Computed values

Formula, Symmetry, Case, Theory, Result, experiment
Ti₂MoAu, P4/mmm, -, DFT-r2SCAN, cell parameter a 3.233 Å; length of lattice vector c 6.215 Å; mass density 9.936 g/cc; average nearest-neighbor distance 2.734 Å, -
Ba3SrO4, Cmmm, -, DFT-HSE06, cell parameter a 7.703 Å; b-axis lattice constant 10.88 Å; length of lattice vector c 3.846 Å; mass density 5.806 g/cc; average nearest-neighbor distance 2.694 Å, -
Be₂ZnCdSe₄, Pm, -, DFT-r2SCAN, cell parameter a 5.523 Å; b-axis lattice constant 3.866 Å; length of lattice vector c 7.885 Å; mass density 5.047 g/cc; average nearest-neighbor distance 2.307 Å; β (conventional cell) 90.02 degrees, -
K₄ZnSb₂, R-3m, +2% biaxial strain in the (10-10) plane, DFT-r2SCAN, cell parameter a 5.986 Å; length of lattice vector c 29.40 Å; mass density 2.504 g/cc; average nearest-neighbor distance 3.138 Å; d_min(Zn–first shell) 2.486 Å; longest Zn–neighbour distance in the first coordination sphere 2.486 Å, -
MgTe, P4₂/mnm, at 1 GPa, DFT-r2SCAN, cell parameter a 7.689 Å; length of lattice vector c 4.631 Å; mass density 3.686 g/cc; average nearest-neighbor distance 2.756 Å; d_min(Mg–first shell) 2.756 Å; longest Mg–neighbour distance in the first coordination sphere 2.793 Å, "MgTe (wurtzite, P63mc) at ambient pressure: density 3.85 g/cm³"
CsKNa₂Te₂, P4mm, +1.2% biaxial strain in the (110) plane, DFT-HSE06, cell parameter a 5.216 Å; length of lattice vector c 8.578 Å; mass density 3.368 g/cc; average nearest-neighbor distance 3.375 Å; d_min(K–first shell) 3.813 Å; longest K–neighbour distance in the first coordination sphere 3.903 Å, -
CdMg₃S₃Se, R3m, -, DFT-r2SCAN, cell parameter a 4.092 Å; length of lattice vector c 40.09 Å; mass density 3.089 g/cc; average nearest-neighbor distance 2.478 Å, -
La2PtPdP2, P-6m2, +2% biaxial strain in the (0001) plane, DFT-r2SCAN, cell parameter a 4.333 Å; length of lattice vector c 7.983 Å; mass density 8.203 g/cc; average nearest-neighbor distance 2.734 Å; d_min(Pt–first shell) 2.502 Å; longest Pt–neighbour distance in the first coordination sphere 2.502 Å, -
LiC2HO2, P-1, +1.5% uniaxial strain along [100], DFT-r2SCAN, cell parameter a 3.374 Å; b-axis lattice constant 4.924 Å; length of lattice vector c 7.413 Å; mass density 1.806 g/cc; average nearest-neighbor distance 1.315 Å; d_min(Li–first shell) 1.933 Å, "LiC2HO2 (P-1): a = 3.339, b = 4.93, c = 7.474 Å (120 K, X-ray diffraction, on the paper's own axes)"
Hf₂Ti₂SSe₇, P3m1, -, r2SCAN+D3(BJ), cell parameter a 3.639 Å; length of lattice vector c 24.29 Å; mass density 6.187 g/cc; average nearest-neighbor distance 2.588 Å; d_min(S–first shell) 2.530 Å; longest S–neighbour distance in the first coordination sphere 2.530 Å, -
CuAl2-type Ta₂Ni, -, -, DFT-r2SCAN, cell parameter a 6.189 Å; length of lattice vector c 4.842 Å; mass density 15.06 g/cc; average nearest-neighbor distance 2.556 Å, "a = 6.216, c = 4.872 Å (diffraction)"
NbSiSb, P4/nmm, -, DFT-r2SCAN, cell parameter a 3.654 Å; length of lattice vector c 8.216 Å; mass density 7.348 g/cc; average nearest-neighbor distance 2.703 Å, -
NbO, Pm-3m, at 7.5 GPa, DFT-r2SCAN, cell parameter a 4.179 Å; mass density 7.433 g/cc; average nearest-neighbor distance 2.090 Å; d_min(O–first shell) 2.090 Å; longest O–neighbour distance in the first coordination sphere 2.090 Å; ΔV/V0 -2.684 %, "NbO (Pm-3m) at ambient pressure: a = 4.211 Å (298 K), density 7.3 g/cm³ (X-ray)"
Ti₂VZn, P4/mmm, -, DFT-r2SCAN, cell parameter a 3.124 Å; length of lattice vector c 6.264 Å; mass density 5.762 g/cc; average nearest-neighbor distance 2.685 Å, -
CsRbTlInO₄, P2/m, -, DFT-r2SCAN, cell parameter a 5.967 Å; b-axis lattice constant 3.450 Å; length of lattice vector c 6.854 Å; mass density 7.391 g/cc; average nearest-neighbor distance 2.422 Å; β (conventional cell) 106.7 degrees, -
SOBr₂, P2₁/m, -, r2SCAN+D3(BJ), cell parameter a 4.230 Å; b-axis lattice constant 11.65 Å; length of lattice vector c 4.375 Å; mass density 3.217 g/cc; average nearest-neighbor distance 1.872 Å; β (conventional cell) 95.60 degrees, -